tantalum niobium nitride TaNbN2 (P-3m1, no. 164) by MACE-MPA-0 (machine-learned potential) -> arithmetic mean of the Voigt and Reuss shear moduli 166.1 GPa, VRH Young's modulus 436.8 GPa, elastic constant C11 626.9 GPa, elastic constant C12 286.5 GPa, elastic constant C13 257.5 GPa, elastic constant C33 690.8 GPa
cobalt zinc telluride CoZnTe2 (R3m, no. 160), (11-20) facet, 6.2 Å film by DFT-PBE -> computed bandgap 0.00 eV
TaWMo, (010) film, about 14 Å thick (on the ordered crystal's own axes), with Re for the outermost Mo by DFT-PBE -> vacuum work function 4.66 eV
titanium niobium carbide TiNbC (P3m1, no. 156) by SevenNet-l3i5 (machine-learned potential) (remark: doubtful: the cell is unstable against strain in DFT) -> arithmetic mean of the Voigt and Reuss shear moduli 69.39 GPa, VRH Young's modulus 177.0 GPa, elastic constant C11 245.5 GPa, elastic constant C12 62.08 GPa, elastic constant C13 77.63 GPa, elastic constant C33 257.9 GPa
hafnium zirconium carbide HfZrC2 (P-6m2, no. 187), (11-20) facet, 5.0 Å film by PW91 -> vacuum work function 2.98 eV
ilmenite cadmium metastannate (11-20) surface, 5.5 Å film by DFT-PBEsol -> γ_surf 1.09 J/m²
NbSiAs (P4/nmm, no. 129) by DFT-PBE -> density of states within about 0.4 eV of the Fermi energy 0.243 states/eV per atom
LaFe4P12 (Im-3) by DFT-PBE (remark: doubtful) -> density of states within about 0.4 eV of the Fermi energy 0.302 states/eV per atom
yttrium gallium indium nitride YGaInN3 (Cc, no. 9) by DFT-PBE -> ΔHf -0.58 eV/atom
In2SbBi (P4mm, no. 99), Sn atom occupying a Sb lattice site (SnSb), 12.5% Sn by BLYP -> density of states within about 0.4 eV of the Fermi energy 0.356 states/eV per atom
YScAlInN4 (Pmm2, no. 25) by DFT-PBEsol -> Al–neighbour distance averaged over the 6 closest atoms 2.245 Å
manganese aluminum germanide, film with its surfaces parallel to the (100) planes, about 8 Å thick, with Hf for the outermost Mn by DFT-PBEsol -> vacuum work function 3.56 eV
WSSe (P-3m1), sheet, 1 layer by DFT (r2SCAN) (remark: doubtful) -> E_vac − E_CBM 3.31 eV
3R-MoSe2 (R3m), sheet, 2 layers by TPSS -> effective mass of electrons 0.68 m₀
hafnium tin oxide HfSnO4 (Cmmm, no. 65), (100) facet, 10.3 Å film by DFT-PBE -> γ_surf 0.97 J/m²
TaNbS4 (P2/m) by RPBE -> density of states within about 0.2 eV of the Fermi energy 0.508 states/eV per atom
TaSiC2 (R3m), (11-20) surface, 9.6 Å film by DFT (r2SCAN) -> density of states within about 0.2 eV of the Fermi energy 0.202 states/eV per atom
MoPt2-type VPt2 (Immm) by DFT-PBE -> cell volume per atom 14.7 A^3/atom [experiment: volume = 14.39 Å³/atom (diffraction)]
RuIr2 (P-3m1) by DFT-PBE -> density of states within about 0.2 eV of the Fermi energy 0.925 states/eV per atom, avg. Fermi velocity vF 6.278 10⁵ m/s
yttrium silver fluoride YAgF4 (R-3m, no. 166) by DFT-PBE -> cell length a 3.969 Å, unit-cell edge length c 20.12 Å, theoretical density 4.950 g/cc, mean NN distance 2.294 Å, minimum nearest-neighbour distance 2.168 Å
cadmium mercury telluride CdHgTe2 (R3m, no. 160) by PET-MAD-S 1.6+D3(BJ) (machine-learned potential) -> cell volume per atom 34.7 A^3/atom
FeI3 (P-31m), neutral C interstitial, 24-atom cell, Fe-rich by PET-OMat-S (machine-learned potential) (remark: doubtful: it includes the strain energy of another functional's geometry) -> formation energy E_f 2.21 eV
chromium gallium oxide CrGaO3 (R3c, no. 161) by DFT-PBEsol -> ΔHf -1.94 eV/atom
yttrium aluminum silicide YAlSi (Cmcm, no. 63) by DFT (LDA) -> density of states within about 0.4 eV of the Fermi energy 0.305 states/eV per atom